Computed values

Within MS-PBEl, ScNiGa (space group Imma) (remark: doubtful: it includes the strain energy of another functional's geometry) is found to have an enthalpy of formation of -0.64 eV/atom.

Within MACE-MPA-0 (machine-learned potential), monoclinic LiMgIr₄Sn₄ (space group No. 11) (2/2 superlattice) is found to have a compression modulus of 119 GPa.

FeRuPt (space group I4mm) was studied in v2-sregTM (remark: not the ground state), where its computed electronic band gap equals 0.00 eV.

Within DFT (LDA), tetragonal MnCo₂Al₂Ga₂ (space group No. 99) (1/1 superlattice) (remark: doubtful: it includes the strain energy of another functional's geometry) is found to have an enthalpy of formation of -0.36 eV/atom.

Within DFT-r2SCAN, delta′-Ti2N (space group I41/amd) is found to have an a-axis lattice constant of 4.135 Å, a unit cell dimension c of 8.864 Å, a density of 4.810 g cm⁻³, a mean nearest-neighbour distance of 2.052 Å and a N–neighbour distance averaged over the 6 closest atoms of 2.067 Å. Experimentally, it has a = 4.149, c = 8.786 Å (powder neutron diffraction). Experimentally, Ti2N (P42/mnm) has a density of 4.91 g/cm³ (X-ray density).

Within r²SCAN-L, MnGaB (space group C2/m) (remark: doubtful: it includes the strain energy of another functional's geometry) is found to have an enthalpy of formation of -0.11 eV/atom.

Within vdW-DF2, Mg4PdPtCu6 (space group R-3m) (1 + 1 superlattice) (remark: doubtful: it includes the strain energy of another functional's geometry) is found to have an enthalpy of formation of -0.31 eV/atom.

An atomically thin sheet of CdBr₂ (parallel-stacked bilayer, Br on top of Br) was studied in DFT (LDA), where its ionization energy equals 7.25 eV.

Within DFT-PBEsol, monoclinic CuPtAl₃ (space group No. 10) (1/1 superlattice) is found to have a computed electronic band gap of 0.00 eV.

Within DFT-HSE06, monoclinic Ni₂GaSnAl (space group No. 10) (1/1 superlattice) is found to have a volume per atom of 14.9 Å³/atom.

Within DFT-r2SCAN, tetragonal MgNd₂CoCd (space group No. 123) (remark: doubtful: the cell isn't fully relaxed) is found to have a density of electronic states g(E) within roughly 0.4 eV on either side of the Fermi level of 1.059 states/eV per atom, a spin polarisation in the vicinity of the Fermi level of 40.20 % and a maximum spin magnetic moment on a single atom of 2.972 Bohr magnetons.

Within DFT-PBEsol, orthorhombic AlInB₄ (space group No. 47) (1/1 superlattice) is found to have a compression modulus of 161 GPa.